* chromium molybdenum telluride (Cr2Mo2Te5) (space group P-1, #2): r2SCAN+rVV10 (remark: the magnetic order is undecided) magnetization M 0.72 μB/atom
* hafnium zirconium carbide (HfZr2C) (space group R3m, #160): r2SCAN formation energy from the elements -0.54 eV per atom
* strontium vanadium silicide (SrV3Si2) (space group Cmcm, #63): r2SCAN highest magnetic moment on any atom 1.52 μB, spontaneous magnetization 0.00 T, abs((N_↑ − N_↓)/(N_↑ + N_↓)) at E_F 0.00 %, energy gain of the FM state over the most stable alternative spin configuration -37 meV per magnetic atom
* β-B2O3: r2SCAN0 computed electronic band gap 11.99 eV [observed: B2O3 (amorphous): optical gap = 7.2 eV (UV absorption edge)]
* GeBi2Po2Te2 (space group R-3m): r2SCAN+D4 bulk elastic modulus 30 GPa
* corundum-type In2S3: r2SCAN ρ 4.85 g/cm3, atomisation energy per atom 3.46 eV per atom [observed: In2S3 (I41/amd): density = 4.63 g/cm³, cohesive energy = 3.45 eV per atom (heats of formation)]
* bismuth nickel titanium oxide (BiNi2TiO6) (space group P212121, #19): r2SCAN+U+rVV10 mean atomic volume 10.9 Å³ per atom
* BiSi2O4 (space group P-1, #2): r2SCAN+rVV10 magnetization M 0.00 μB/atom
* Ti6Sn2O (space group I4/mmm), (110) surface: r2SCAN surface formation energy 1.53 J/m^2
* silver indium sulfide (AgInS2) (space group Pna21, #33), (010) surface plane: r2SCAN surface formation energy 0.42 J/m^2
* VMo2O5 (space group P-1): r2SCAN+U (remark: not an altermagnet) degree of spin polarisation of a current flowing in the best direction 0.00 %, largest altermagnetic band splitting 0.00 eV, average altermagnetic (AM) splitting of opposite-spin bands 0.000 eV
* intermetallic FeGa2Al (space group P-421m, #113): r2SCAN magnetization M 0.00 μB/atom
* iron vanadium oxide (FeVO3) (space group P21/c, #14): r2SCAN+U formation energy from the elements -2.07 eV per atom
* Mn4GeSe2 (space group P-3m1, #164): r2SCAN mean atomic volume 22.1 Å³ per atom
* silver sulfide (Ag2S) (space group P1, #1), spin polarization neglected: r2SCAN+rVV10 mean atomic volume 20.6 Å³ per atom [observed: Ag2S (P21/c): volume = 18.95 Å³/atom (diffraction)]
* (100)-oriented intermetallic Nb8Mn12Be3Zn surface (space group P2/m, #10), spin polarization neglected: PBEsol surface formation energy 3.19 J/m^2